Computed values

At the DFT-HSE06 level, ordered Mg$_{0.75}$Zn$_{0.25}$O (P$\bar{6}$m2, no. 187) (+1.5% biaxial strain in the (0001) plane) shows a theoretical direct band gap of 4.382 eV.
At the B3PW91 level, Ba$_{2}$PbSe$_{4}$Sr (P2/m, no. 10) (+2.25% biaxial strain in the (001) plane) shows a theoretical direct band gap of 3.298 eV.
At the Hartree-Fock level, HfPtS$_{4}$ (P$\bar{3}$m1, no. 164) (+2% biaxial strain in the (0001) plane) shows a theoretical direct band gap of 8.057 eV.
At the TASK level, 3R delafossite CuO$_{2}$Y (+2% uniaxial strain along [11-20]) shows a theoretical direct band gap of 3.487 eV.
According to DFT-r2SCAN, InAl4Sb3As2 (I-4m2) has a theoretical direct band gap of 1.362 eV.
According to DFT-HSE06, ordered CsNaCdTe$_{1.5}$Se$_{0.5}$ (C2, no. 5) has a theoretical direct band gap of 2.036 eV.
According to optB86b-vdW, PdS$_{4}$Sn (C2/m, no. 12) has a theoretical direct band gap of 0.973 eV.
At the DFT-r2SCAN level, C$_{4}$CuGaN$_{4}$ (P$\bar{4}$3m, no. 215) (+0.75% uniaxial strain along [111]) shows a theoretical direct band gap of 3.435 eV.
According to GW (G0W0@HSE06), Ge3Si (R3m) has a theoretical direct band gap of 1.338 eV.
According to evGW0@PBEsol, ordered In$_{0.5}$Ga$_{0.25}$Al$_{0.25}$P (Cm, no. 8) has a theoretical direct band gap of 1.898 eV.
According to mBJ, ordered Ga$_{0.75}$Al$_{0.25}$N (I$\bar{4}$2m, no. 121) (-4.5% uniaxial strain along [001]) has a theoretical direct band gap of 3.380 eV. When Ga0.75Al0.25N (alloy, P63mc) is measured, the band gap is 3.95 eV (film, 106 nm, 300 K, spectroscopic ellipsometry).
At the HISS+SOC level, CdAl2SeTe3 (P1) shows a theoretical direct band gap of 2.668 eV and a hole effective mass (harmonic mean over directions) of 0.365 m0.
According to revPBE0, CNRb (Pmmn, no. 59) (on the lattice of KCN) has a theoretical direct band gap of 7.903 eV.
According to DFT-HSE06, Ge$_{7}$S$_{3}$Se$_{4}$ (R3m, no. 160) has a theoretical direct band gap of 0.807 eV and a hole effective mass (harmonic mean over directions) of 0.436 m0.
At the HSEsol level, CaSb2HfO6 (R3) shows a theoretical direct band gap of 4.472 eV.
At the HISS+SOC level, AuBa$_{2}$P (Fm$\bar{3}$m, no. 225) shows a theoretical direct band gap of 1.392 eV.